Calculated properties

Q: What does r2SCAN+rVV10 give for K2MnI6 (P21/c)?
A: The volume is 37.2 Å3/atom.

Q: What does r2SCAN+rVV10 give for ordered AgTe₀.₅S₁.₅ (P-1, no. 2)?
A: The volume is 21.5 Å3/atom.
In the lab, AgTe0.5S1.5 (Cc) shows a volume of 22.90 Å³/atom (diffraction).

Q: What does DFT-r2SCAN give for CeNCl (P4/nmm)?
A: The volume is 18.2 Å3/atom.

Q: What does DFT-r2SCAN give for ScHf₂B₅C (Amm2, no. 38)?
A: The volume is 9.6 Å3/atom.

Q: What does HSEsol give for MgInAlTe₄ (I-4, no. 82)?
A: The volume is 32.9 Å3/atom.

Task: estimate the DFT-r2SCAN result for WMn₂B₂ (Amm2, no. 38).
Answer: volume 10.2 Å3/atom

Q: What does DFT-r2SCAN give for Fe₃S₄ (C2/m, no. 12)?
A: The volume is 18.1 Å3/atom.
Measurements on Fe3S4 (R-3m) find a volume of 17.13 Å³/atom (diffraction).

Task: estimate the optB86b-vdW result for PbSnS₂ (Pmn2₁, no. 31).
Answer: volume 25.6 Å3/atom

Q: What does HSE06+D3 give for Mg5ZnBi3Sb (P3m1)?
A: The volume is 25.0 Å3/atom.

Task: estimate the DFT-r2SCAN result for Gd₂PuO₆ (Immm, no. 71).
Answer: volume 12.8 Å3/atom

Task: estimate the DFT-r2SCAN result for perovskite CdHfO₃.
Answer: volume 12.4 Å3/atom

Q: What does DFT-r2SCAN give for RbPuO₄ (Pmmm, no. 47)?
A: The volume is 18.4 Å3/atom.

Task: estimate the DFT-r2SCAN result for Li₂ZrAs₂ (P-3m1, no. 164).
Answer: volume 18.6 Å3/atom

Q: What does DFT-r2SCAN give for Ti5As6 (C2/m)?
A: The volume is 18.4 Å3/atom.

Q: What does DFT-PBE give for Li3(BH4)I2 (Cmc21)?
A: The volume is 18.4 Å3/atom.

Task: estimate the r2SCANh result for MgBe₂H₆ (C2/m, no. 12).
Answer: volume 9.8 Å3/atom